compound; symmetry; method; cell volume per atom [Å³ per atom]; expt.
wurtsalt ZnZrN2; -; r²SCANh; 12; -
Al2BiP; I-42d; HSE06 hybrid DFT; 25; -
CuTe2I; P2_1/c; r²SCAN+rVV10; 32; volume 30.99 Å³/atom (diffraction)
PtGeTe; P2_13; r²SCAN+rVV10; 21; -
Lu15ScV16O64; I-4m2; r2SCAN meta-GGA; 13; -
Sc3ZrN4; Cmmm; r²SCAN+rVV10; 11; -
GaBi (gallium bismuthide); P4/nmm; r²SCAN+rVV10; 28; -
Ag2TiTeO6; R3; r²SCAN+rVV10; 13; -
CaPbTe2; R-3m; r²SCAN+rVV10; 33; -
Bi7RhSb24Se48; Cm; r²SCAN+rVV10; 28; -
LiMgSn; F-43m; r2SCAN meta-GGA; 25; -
Fe2AlO6; P321; r2SCAN meta-GGA; 9; -
La3Ni2Ga3; Cmcm; r2SCAN meta-GGA; 22; -
Sr2CoN2; I4/mmm; r2SCAN meta-GGA; 19; -
Tl4Sb; P4/mcc; r²SCAN+rVV10; 31; -
Fe3GaAl2; P4/mmm; r2SCAN meta-GGA; 13; -